Simulation summary

CuNbO$_{3}$ in C2, monoclinic / an optimally tuned hybrid with spin-orbit coupling / calculated band gap E$_{g}$: 2.80 eV; vs lab value: CuNbO3 (C2/m): band gap 2.0 eV